Within DFT-LDA, rhombohedral GeBi<sub>2</sub>Te<sub>4</sub> (space group R3m) is found to have a volume per atom of 31 Å3/atom. As measured, GeBi2Te4 (R-3m) has a volume of 29.61 Å³/atom (diffraction). Within PET-OMat-S (machine-learned potential), tetragonal ordered PbS<sub>0.25</sub>Se<sub>0.75</sub> (space group P4/mmm) is found to have a volume per atom of 29 Å3/atom. monoclinic Sc<sub>4</sub>AlInN<sub>6</sub> (space group C2/m) was studied in PET-OMAD-S+D3(BJ) (machine-learned potential), where its volume per atom equals 11 Å3/atom. Within PET-OMat-S+D3(BJ) (machine-learned potential), triclinic YTaBr<sub>5</sub>Cl<sub>3</sub> (space group P1) is found to have a volume per atom of 31 Å3/atom. cubic VW (space group Pm-3m) was studied in DFT (r2SCAN), where its volume per atom equals 14 Å3/atom. rhombohedral Ca<sub>4</sub>In<sub>4</sub>Sb<sub>3</sub>As (space group R3m) was studied in DFT (PBEsol), where its volume per atom equals 30 Å3/atom. Within DFT (r2SCAN), D023 zirconium trialuminide (space group I4/mmm) is found to have a volume per atom of 17 Å3/atom. In experiments on it, the volume is 17.28 Å³/atom (diffraction). delta-titanium(III) nitride was studied in DFT (PBEsol), where its volume per atom equals 9 Å3/atom. When it is measured, the volume is 9.49 Å³/atom (diffraction). In2Ga3P2As3 (space group Cm) was studied in PBE+D3(BJ), where its volume per atom equals 24 Å3/atom. inverse spinel Cd2SnO4 (space group Imma) was studied in SevenNet-0 (machine-learned potential), where its volume per atom equals 15 Å3/atom. Experiment gives Cd2SnO4 (Pbam) a volume of 12.51 Å³/atom (diffraction). Within DFT (PBEsol), hexagonal ScSn<sub>3</sub> (space group P6<sub>3</sub>/mmc) is found to have a volume per atom of 24 Å3/atom. monoclinic ordered Hf<sub>0.5</sub>Zr<sub>0.5</sub>Br<sub>4</sub> (space group P2) was studied in MACE-MPA-0+D3(BJ) (machine-learned potential), where its volume per atom equals 32 Å3/atom. orthorhombic PtRuPd<sub>2</sub>Ni<sub>2</sub>Si<sub>3</sub> (space group Amm2) was studied in DFT (PBE), where its volume per atom equals 13 Å3/atom. Within SevenNet-0 (machine-learned potential), monoclinic ScCu<sub>3</sub>In<sub>2</sub>O<sub>6</sub> (space group C2/m) is found to have a volume per atom of 14 Å3/atom. Within DFT (r2SCAN), monoclinic Ta<sub>7</sub>NbC<sub>2</sub>N<sub>2</sub> (space group Pm) is found to have a volume per atom of 14 Å3/atom. orthorhombic Ca<sub>3</sub>SnH<sub>2</sub> (space group Cmcm) was studied in PET-OMat-S (machine-learned potential), where its volume per atom equals 22 Å3/atom. Experimentally, it has a volume of 21.93 Å³/atom (296 K, diffraction).